Simulation summary

- Bi2Te3 (R-3m), sheet, 1 layer: HSE06@PBE calculated VBM–CBM gap 1.49 eV; vs measured: Bi2Te3 (rhombohedral tetradymite, R-3m): band gap = 0.14 eV (film, 10 layers, 300 K, ARPES)